Computed values

- ordered Sn₂HgSe₀.₅STe₁.₅ (Pm): DFT-r2SCAN V/N 30.4 Å3/atom
- Tl3TeO3F3 (R3), Cd substituting for Tl (next to 3 F and 3 O), 1 in 9: DFT (LDA) net μ_spin per cell 0.999 μ_B, largest atomic spin magnetic moment 0.176 μ_B
- KTlCu2Cl4 (I222): DFT-PBEsol heat of formation -0.96 eV per atom
- Pt₅Rh₃ (I4/mmm), Ni_Pt (next to 6 Pt and 6 Rh), 1/20 substitution: DFT-PBEsol D(E) averaged from about 0.4 eV below to about 0.4 eV above EF 1.575 states/eV per atom, spin polarization near the Fermi level -1.47 %, largest atomic spin magnetic moment 0.545 μ_B
- HfNbS2Te2 (P2/m): HSE06+D3(BJ) computed band gap Eg 0.00 eV
- ordered InP₀.₅As₀.₅ (Cm), neutral Va_As (site 3 of 4), cell size N_atoms = 32: DFT-r2SCAN computed widest DOS gap near the Fermi level EF 0.420 eV, computed E_LUMO − E_HOMO 0.000 eV
- Mg3Zr4 (I4/mmm), (101) surface, 9.1 Å film: DFT-HSE06 E_vac − EF 3.31 eV
- InPu₂Rh₂ (P4/mbm), (100) facet, 11.1 Å thick layer: DFT-r2SCAN E_vac − EF 2.99 eV
- fergusonite yttrium niobate (C2/c), Re_Y, 1/8 substitution: DD-RSH-CAM (remark: doubtful) computed widest DOS gap near the Fermi level EF 2.576 eV; vs observed: undoped YNbO4 (C2/c): optical gap 4.3 eV (luminescence excitation spectrum)
- Te₂V₃ (I4/mmm), S_Te, 1/10 substitution: rVV10 D(E) averaged from about 0.4 eV below to about 0.4 eV above EF 0.783 states/eV per atom
- strontium arsenide (Immm): HISS computed min. direct gap 0.958 eV, directionally averaged hole effective mass (harmonic mean) 0.735 m₀
- HfMoZr, (100)-oriented slab, ca. 8 Å thick: DFT-PBEsol D(E) averaged from about 0.2 eV below to about 0.2 eV above EF 1.360 states/eV per atom
- Ba₅O₅SSr (Cm): DFT-HSE06 ρ 5.454 g/cc, nearest-neighbor distance averaged over all atoms 2.621 angstrom, lattice parameter a 7.026 angstrom, b-axis lattice constant 11.86 angstrom, c-axis length 6.897 angstrom, lattice angle β of the conventional cell 110.1 degrees
- hafnon (hafnium orthosilicate), (110) facet, 9.3 Å thick layer: DFT-PBEsol surface energy σ 1.38 J m-2
- ZrGa2-type Al₂Ti, vanadium substituting for aluminum (site 1 of 3), 1/24 substitution: MACE-MPA-0 (machine-learned potential) substitution energy 0.72 eV
- Ba₂S₃SiTe (Cc): DFT-PBEsol computed band gap Eg 2.51 eV
- Cu₄Si₂Ti₃ (P6̄2m): DFT-r2SCAN lattice parameter a 6.061 angstrom, c-axis length 3.819 angstrom, ρ 6.203 g/cc, nearest-neighbor distance averaged over all atoms 2.405 angstrom, minimum nearest-neighbour distance 2.324 angstrom
- HoNaS₂ (R3̄m): PBEsol+SOC (remark: not the ground state) computed band gap Eg 0.00 eV
- Cr₂NiO₆Ti (R3), Nb_Ti, 1/4 substitution: DFT-PBEsol net μ_spin per cell 17 μ_B, largest atomic spin magnetic moment 2.484 μ_B
- ordered ZnS₀.₁₂₅Se₀.₈₇₅ (P3m1): DFT-HSE06 computed widest DOS gap near the Fermi level EF 2.500 eV, computed E_LUMO − E_HOMO 2.500 eV
- FeP₂Ru (C2): PET-OMat-S (machine-learned potential) G_Hill 43.35 GPa, Young's modulus E in the Hill approximation 120.5 GPa, RuP–FeP mixing energy (Immm endmembers as reference) 52.35 meV/atom, Poisson's ratio νH in the Hill approximation 0.390, longitudinal acoustic velocity (polycrystalline average) 5.839 km/s, aggregate shear-wave velocity VS 2.480 km/s
- HfRb₄Te₄ (I4̄2m), (110) facet, 5.2 Å thick layer: DFT-HSE06 nearest-neighbor distance averaged over all atoms 3.125 angstrom, slab thickness d between the centres of the outermost atoms 4.446 angstrom, minimum nearest-neighbour distance 2.711 angstrom
- Ir3Zn7 (C2/m): DFT-r2SCAN D(E) averaged from about 0.2 eV below to about 0.2 eV above EF 0.267 states/eV per atom
- NZnZr₆ (P1̄): DFT-HSE06 D(E) averaged from about 0.4 eV below to about 0.4 eV above EF 0.607 states/eV per atom
- PdSeO3 (C2/m), sheet, 1 layer: HISS E_vac − E_CBM 3.73 eV
- LaPdZn2Si (Imm2): DFT-HSE06 D(E) averaged from about 0.4 eV below to about 0.4 eV above EF 0.389 states/eV per atom
- GeMgNb₂O₈ (Cm), neutral Mgᵢ, 36 atoms per supercell, pure elements as reference: DFT (LDA) (remark: doubtful: it includes the strain energy of another functional's geometry) formation enthalpy -0.23 eV
- LaNi₂ScSn₂ (P3̄m1), (101̄0) facet, 15.3 Å thick layer: MS0 E_vac − EF 4.53 eV
- Ti3Ru3Ir2PtSn3 (Imm2): DFT-HSE06 V/N 15.5 Å3/atom
- Ag2HgI4 (I-42m), Cd substituting for Hg, 1 in 8: DFT-HSE06 computed widest DOS gap near the Fermi level EF 2.400 eV, computed E_LUMO − E_HOMO 2.400 eV; vs observed: Ag2HgI4 (I-4): band gap 2.45 eV (nanostructure, diffuse reflectance)
- GaGdPd₂Si₂ (Cmmm): DFT-PBEsol average distance between Si and its 8 nearest neighbours 2.578 angstrom
- S₄TaTl₃ (I4̄3m), Nb_Ta, 1/4 substitution: GW (G0W0 from r²SCAN) computed widest DOS gap near the Fermi level EF 3.452 eV, computed E_LUMO − E_HOMO 3.452 eV; vs observed: undoped S4TaTl3 (I-43m): optical gap 2.6 eV (optical transmittance edge)